DFT results

Stillinger-Weber (force field) run on Hg₃Cd₄S₆Se (R3m), at 1 gigapascals finished: volume = 25.0 Å³ per atom
DFT (r2SCAN) run on Al₂GaB₂As₅ (R3m) finished: volume = 19.2 Å³ per atom
HISS run on Rb2Zn2OSe2 (C2/m) finished: volume = 24.0 Å³ per atom
DFT (PBEsol) run on ordered In₀.₂₅Ga₀.₇₅P (P3m1), (101̄0)-plane biaxial strain: -2.4% finished: volume = 20.7 Å³ per atom
HISS+SOC run on WNbSiC₃ (P3m1) finished: volume = 12.1 Å³ per atom
PET-OMat-S+D3(BJ) (machine-learned potential) run on wurtzite AlAs, at 3 gigapascals finished: volume = 21.9 Å³ per atom [measured: AlAs (F-43m) at ambient pressure: volume 22.67 Å³/atom (diffraction)]
PET-OMAD-S (machine-learned potential) run on Sn₃As₂SeS₅ (P1), (010)-plane biaxial strain: -0.5% finished: volume = 24.8 Å³ per atom
AM05 run on ordered Mg₀.₅Hg₀.₅S (I4₁/amd) finished: volume = 19.4 Å³ per atom